Simulation summary

## In2O3 (P-3m1)
r2SCAN+rVV10 results
calculated minimum direct energy gap: 1.35 eV
experiment: In2O3 (Ia-3): band gap = 2.95 eV (ceramic, diffuse reflectance)

## UMoO6 (R3)
DFT-r2SCAN results
calculated minimum direct energy gap: 2.08 eV

## ZnPbLi₂O₄ (I4̄m2)
DFT-HSE06 results
calculated minimum direct energy gap: 3.09 eV

## Y₂LaO₃Br₃ (C2/m)
DFT-r2SCAN results
calculated minimum direct energy gap: 4.01 eV

## ScAgBaTe₃ (Cmcm)
DFT-HSE06 results
calculated minimum direct energy gap: 1.37 eV

## K2ZnH4 (P21/m)
DFT-HSE06 results
calculated minimum direct energy gap: 5.31 eV

## KRbGeF₆ (F4̄3m)
DFT-r2SCAN results
calculated minimum direct energy gap: 7.35 eV

## Zn₂SiSe₄ (I4̄)
DFT-HSE06 results
calculated minimum direct energy gap: 2.82 eV

## chromium(III) oxychloride (CrOCl) (Pmmn)
r2SCAN+rVV10 results
calculated minimum direct energy gap: 1.72 eV
experiment: band gap = 2.8 eV (bulk)

## Ca2CuZn2P3 (P63/mmc)
DFT-HSE06 results
calculated minimum direct energy gap: 1.30 eV

## LiRbSe (P4/nmm)
DFT-HSE06 results
calculated minimum direct energy gap: 3.44 eV

## rock-salt CsH (Fm-3m)
DFT-HSE06 results
calculated minimum direct energy gap: 3.26 eV
experiment: band gap = 4.4 eV (at zero pressure)

## LiMg6Zn2ScO10 (C2/m)
DFT-r2SCAN results
calculated minimum direct energy gap: 4.38 eV

## zinc oxide (ZnO) (P6₃mc)
DFT-HSE06 results
calculated minimum direct energy gap: 2.44 eV
ρ: 5.66 g cm⁻³
E_compound − E_competing phases: 6 meV/atom
experiment: ZnO (hexagonal, P63mc): density = 5.66 g/cm³; ZnO (wurtzite, P63mc): band gap = 3.2 eV

## HfAg₂S₃ (Cmce)
DFT-HSE06 results
calculated minimum direct energy gap: 2.28 eV
calculated E_gap with SO coupling: 1.95 eV

## zinc telluride (ZnTe)
DFT-HSE06 results
calculated minimum direct energy gap: 2.32 eV
experiment: band gap = 2.25 eV (cubic, 300 K)

## orthorhombic stannous fluoride
DFT-HSE06 results
calculated minimum direct energy gap: 4.91 eV

## GaCuI₄ (I4̄)
HSE06+D3 results
calculated minimum direct energy gap: 2.95 eV
ρ: 5.25 g cm⁻³
E_compound − E_competing phases: -29 meV/atom

## bismuth zinc titanate (Bi₂ZnTiO₆) (I4mm)
DFT-HSE06 results
calculated minimum direct energy gap: 3.80 eV

## potassium lutetium sulfide (KLuS₂) (R3̄m)
DFT-HSE06 results
calculated minimum direct energy gap: 4.26 eV

## CrUO₉Se (P1̄)
DFT-HSE06 results
calculated minimum direct energy gap: 3.61 eV

## ThGeF8 (P4/nbm)
DFT-HSE06 results
calculated minimum direct energy gap: 5.07 eV

## GaBaCsTe₃ (Cmcm)
DFT-HSE06 results
calculated minimum direct energy gap: 1.28 eV

## ordered Mg₀.₅Cd₀.₅Te (R3m)
DFT-HSE06 results
calculated minimum direct energy gap: 2.16 eV